Q: What does r2SCAN meta-GGA give for Tm$_{2}$ZrNi$_{2}$ (P$\bar{1}$, No. 2)?
A: The elastic shear modulus is 20 GPa and the elastic modulus (E) is 55 GPa.

Q: What does r2SCAN meta-GGA give for Ru$_{3}$GaGe$_{2}$ (P$\bar{3}$m1, No. 164)?
A: The elastic shear modulus is 77 GPa and the elastic modulus (E) is 207 GPa.

Task: estimate the r2SCAN meta-GGA result for RuB$_{2}$ (ruthenium diboride) (P6$_{3}$/mmc, No. 194).
Answer: elastic shear modulus 189 GPa and elastic modulus (E) 471 GPa
Measurements on RuB2 (Pmmn) find a Young's modulus of 366 GPa (polycrystal, nanoindentation).

Q: What does r2SCAN+U give for NaTl$_{2}$CrF$_{6}$ (Fm$\bar{3}$m, No. 225)?
A: The elastic shear modulus is 23 GPa and the elastic modulus (E) is 60 GPa.